DFT results

At the HSEsol level, Cs$_{2}$VI$_{3}$F (Immm) shows a largest spin moment on one atom of 2.435 μB.

According to HSE, AgCNS (R3m) (+1.5% strain applied along the [1-100] axis) has a calculated band gap of 3.38 eV. Experiment gives AgCNS (C2/c) a band gap of 3.4 eV (powder, nanostructure, diffuse reflectance).

According to HSE, SrMgCd$_{5}$ (I-4m2) (remark: doubtful: it includes the strain energy of another functional's geometry) has an energy of formation of -0.24 eV per atom.

At the MACE-MPA-0 (machine-learned potential) level, Ca$_{2}$AuMg (P4/mmm) shows a lowest optical phonon at the zone centre (negative if imaginary) of 29.41 cm⁻¹.

At the r²SCAN level, SnGe3S2Se2 (R3m) (remark: doubtful: it relaxed to a cell whose proportions differ from the given one's by over 8%) shows a bulk modulus of 29 GPa.

At the HSE level, Sr$_{2}$MnSnO$_{6}$ (I4/m) shows a calculated band gap of 2.07 eV.

At the optPBE-vdW level, stannite Cu$_{2}$HgGeS$_{4}$ (shear strain of +3.38% between the [001] and [110] directions) shows an energy relative to the unstrained cell of 2.483 meV/atom and a shear stress of 1.128 GPa.

At the GGA-PBEsol level, AuPd (Pmmn) (remark: doubtful: the average over energy may be far from the value at the Fermi level itself, and can even change the other way) shows a density of states within about 0.2 eV of the Fermi level of 0.983 states/eV per atom and a mean Fermi velocity of 3.166 10⁵ m/s.